Computed values

monoclinic ClN3Pb in #11 was studied in PET-OMAD-S (machine-learned potential), where its bulk modulus equals 43 GPa.

Within GFN1-xTB (tight binding), rhombohedral AgCl6Cu in #148 (under 4.5 GPa) is found to have a density of states within about 0.2 eV of the Fermi level of 0.660 states/eV per atom.

W3MoO12 in Pmmm (-0.8% biaxial strain in the (010) plane) was studied in PBEsol (remark: doubtful), where its hole mass (harmonic mean over directions) equals 1.680 m_e.

trigonal AlMoN4Ru2 in #156 was studied in r2SCAN, where its calculated band gap equals 0.00 eV.

Within optB88-vdW, monoclinic Pb2Se3 in #15 (remark: doubtful: it includes the strain energy of another functional's geometry) is found to have a formation energy of -0.41 eV per atom.

Within PBEsol, paramelaconite (Cu4O3) (under biaxial strain of -1.6% in the (110) plane) (remark: doubtful) is found to have a volume of 11.7 Å³ per atom. As measured, unstrained Cu4O3 (I41/amd) has a volume of 12.09 Å³/atom (diffraction).

C4Cl4S3 in P-1 was studied in HISS+SOC, where its mean electron effective mass equals 1.35 electron masses.

tetragonal Ga6NiSr in #123 was studied in PBEsol (remark: without LO-TO splitting), where its highest zone-center phonon frequency equals 249 cm⁻¹.

Within RS-DDH, orthorhombic Ba2O5Sc2 in #55 (under 4 GPa) is found to have a calculated band gap of 4.80 eV.

HfTi3Se8 in C2/m was studied in GFN1-xTB (tight binding) (remark: doubtful: it relaxed to a cell whose proportions differ from the given one's by over 8%; without LO-TO splitting), where its highest zone-center phonon frequency equals 244 cm⁻¹.

Within PBEsol, K2Ag2TiS4 in C222 (C222 order with 100% unlike pairs) is found to have a volume of 24.2 Å³ per atom.

TiSnTaSe6 in P3m1 was studied in SCAN+rVV10, where its density of states within about 0.2 eV of the Fermi level equals 0.318 states/eV per atom.

rhombohedral Al4MnPt2 in #166 was studied in SevenNet-0 (machine-learned potential), where its elastic constant C44 equals 33.43 GPa, its Poisson's ratio (Hill average) equals 0.359, its longitudinal speed of sound in a polycrystal equals 4.773 km/s, its transverse speed of sound in a polycrystal equals 2.240 km/s and its elastic Debye temperature equals 302.3 K.

Within HSE06, K2CdSnI6 in R3 (-1% biaxial strain in the (0001) plane) is found to have a calculated smallest direct gap of 2.360 eV, a hole mass (harmonic mean over directions) of 0.712 m_e, an energy relative to the unstrained cell of 0.737 meV/atom and a mean in-plane stress, positive in tension of -0.266 GPa.

HfTaTi2O8 in C2/m was studied in PET-OMat-S (machine-learned potential), where its bulk modulus equals 205 GPa.

tetragonal PdY3Zn2 in #123 was studied in PBEsol, where its density of states within about 0.2 eV of the Fermi level equals 0.688 states/eV per atom.